Calculations on half-Heusler LuAuSn (at 3 GPa) with MACE-MPA-0 (machine-learned potential) (remark: without LO-TO splitting) yield a top zone-centre optical mode of 147 cm-1.
With DFT-LDA, we obtain for Pt2Pd2GeNi (Pmmm) (on the lattice of Pt2Pd2GeSi) an electronic DOS in a window of about ±0.2 eV centered on the Fermi energy of 0.982 states/eV per atom, a spin polarization ratio near the Fermi energy of -53.45 % and a largest local magnetic moment (spin contribution) of 0.794 Bohr magnetons.
With r²SCAN+D3(BJ), we obtain for W₃NbS₄Te₄ (P3m1, no. 156) (+1.2% biaxial strain in the (0001) plane) a total energy per atom referenced to zero strain of 3.776 meV/atom and an average in-plane normal stress (+ tensile, − compressive) of 2.437 GPa.
With GGA-PBEsol, we obtain for LiMg5O3F5 (R3m) (remark: doubtful) a hole effective mass (harmonic mean over directions) of 1.601 m_e.
Calculations on bcc Ta with LAK yield a c44 of 84.70 GPa, a ν_VRH of 0.353, a longitudinal acoustic velocity (polycrystalline average) of 4.191 km s⁻¹, a polycrystalline transverse sound velocity of 1.995 km s⁻¹ and a θD from elastic constants of 250.4 K. Experimentally, it has a C44 of 82 GPa (single crystal, 300 K), a Poisson's ratio of 0.35 (annealed), a longitudinal speed of sound of 4100 m/s (bcc), a transverse speed of sound of 2036 m/s (293 K) and a Debye temperature of 240 K (compiled low-temperature limit).
With MACE-MPA-0 (machine-learned potential), we obtain for cubic SrTiO₃ (+2.25% uniaxial strain along [111], other dimensions held) a total energy per atom referenced to zero strain of 5.974 meV/atom and a uniaxial normal stress (compression negative) of 6.785 GPa.
Calculations on TiMoN₂ (P-6, no. 174) with PET-OMat-S (machine-learned potential) yield a heat of formation of -1.06 eV atom⁻¹.
Calculations on YAlAs2 (P4/mmm) (on the lattice of ScAlAs2) with PET-OMat-S (machine-learned potential) yield a bulk elastic modulus of 113 GPa.
Calculations on Ni3Cu3Sn2 (Pmm2) (+2.4% biaxial strain in the (001) plane) with GGA-PBE yield an electronic DOS in a window of about ±0.2 eV centered on the Fermi energy of 0.503 states/eV per atom.
Calculations on tetragonal PdO (P4₂/mmc, no. 131) with r²SCAN (remark: without LO-TO splitting) yield a top zone-centre optical mode of 606 cm-1. In the lab, it shows a highest zone-centre phonon of 651 cm⁻¹ (single crystal, polarized Raman scattering).
With GGA-PBE, we obtain for cubic K2ReBr6 (Fm-3m) (-2% biaxial strain in the (111) plane) (remark: not the ground state; doubtful) a calculated electronic band gap of 1.01 eV.
Calculations on Ba₂NbSnO₆ (P4/mmm, no. 123) (+1.5% biaxial strain in the (001) plane) with MACE-MPA-0 (machine-learned potential) yield a volume per atom of 15.1 Å³/atom.